First-principles data

At the HSE06@PBE level, a free-standing 2D crystal of monoclinic ZrSn2S6 (space group C2/m) (2-layer) shows a theoretical smallest direct gap of 2.267 eV. In experiments on bulk LaOI (P4/nmm), the band gap is 4.82 eV (powder, diffuse reflectance). At the r2SCAN+rVV10 level, a sheet of LaOI (space group P4/nmm) (1 layer) shows a theoretical smallest direct gap of 3.937 eV. According to PBE, rhombohedral HfSiC2(11-20) surface (space group R3m) (t_film = 6.6 Å) has a theoretical smallest direct gap of 0.888 eV. As measured, Mg0.5Zn0.5O (alloy, P63mc) has a band gap of 4.5 eV (film). According to HSE06, monoclinic ordered Mg0.5Zn0.5O(010) surface (space group C2/m) (t_film = 6.0 Å) has a theoretical smallest direct gap of 2.573 eV. According to PBEsol, monoclinic GeSiN2O (space group Cc) has a theoretical smallest direct gap of 3.827 eV. According to vdW-DF-cx, orthorhombic NaAs (space group P212121) has a theoretical smallest direct gap of 0.725 eV. According to r2SCAN, a (11-20)-oriented film of AlBN2 (~8 Å thick ({110} of the parent cubic lattice), outermost Al replaced by Sb) has a theoretical smallest direct gap of 2.988 eV. At the HSE06+D4 level, tetragonal ZnGa2S4(101) surface (space group I-42m) (t_film = 9.3 Å) shows a theoretical smallest direct gap of 3.215 eV. As measured, bulk MoTe2 (P63/mmc) has a smallest direct gap of 1.06 eV (spectroscopic ellipsometry). According to HSE06@PBE, a free-standing 2D crystal of alpha-MoTe2 (1 layer thick) has a theoretical smallest direct gap of 1.513 eV. At the HSE06@PBE level, tetragonal KAlF4(100) surface (space group I-4m2) (t_film = 18.3 Å) shows a theoretical smallest direct gap of 8.304 eV. Experiment gives bulk LuN (Fm-3m) a smallest direct gap of 1.55 eV (optical absorption edge). According to PBEsol, cubic LuN(001) surface (space group Fm-3m) (t_film = 14.1 Å) (remark: doubtful: the gap is so narrow that the bands may be crossed or inverted) has a theoretical smallest direct gap of 0.049 eV. At the PBE0@PBE level, Ga2SeS (space group R3m) shows a theoretical smallest direct gap of 2.441 eV. As measured, bulk AgGaS2 (chalcopyrite, I-42d) has a band gap of 2.68 eV. At the PBE level, tetragonal AgGaS2(110) surface (t_film = 10.2 Å) shows a theoretical smallest direct gap of 1.629 eV. According to HSE06@PBE, rhombohedral MoSTe (space group R3m) has a theoretical smallest direct gap of 2.083 eV. At the HSE03 level, a free-standing 2D crystal of trigonal MoSSe (space group P-3m1) (3-layer) shows a theoretical smallest direct gap of 2.011 eV. At the HSE06 level, rhombohedral ordered Cd0.5Hg0.5S0.5Se0.5(11-20) surface (space group R3m) (t_film = 4.2 Å) shows a theoretical smallest direct gap of 2.463 eV. At the r2SCAN+D3(BJ) level, hexagonal ordered Sn0.5Ge0.5(10-10) surface (space group P63mc) (11.2 Å slab, dangling bonds saturated with H) shows a theoretical smallest direct gap of 0.718 eV. At the HSE06@PBE level, trigonal Zn2AsI(11-20) surface (space group P3m1) (t_film = 4.2 Å) shows a theoretical smallest direct gap of 3.681 eV. Experimentally, bulk Ge2SSe (alloy, Pnma) has a smallest direct gap of 1.38 eV (polarised absorption and photoreflectance). At the r2SCAN level, a sheet of Ge2SSe (space group P21/m) (2 layers) shows a theoretical smallest direct gap of 1.409 eV. According to HSE06@PBE, a (110)-oriented film of GaAs (slab thickness of about 10 Å) has a theoretical smallest direct gap of 1.506 eV. According to HSE06@PBE, phenacite-type Ge3N4(0001) surface (t_film = 6.2 Å) has a theoretical smallest direct gap of 2.305 eV. At the HSE06@PBE level, a free-standing 2D crystal of monoclinic BiSbSeTe2 (space group Pm) (2-layer) shows a theoretical smallest direct gap of 0.759 eV. At the HSE06 level, the (010) surface of Mg2SnS3 (space group Immm) (11.0 Å film) shows a theoretical smallest direct gap of 2.592 eV. Experiment gives bulk SrS (NaCl structure, Fm-3m) a smallest direct gap of 4.83 eV (2 K, at X). According to r2SCAN, rock salt SrS(001) surface (t_film = 11.8 Å) has a theoretical smallest direct gap of 2.811 eV.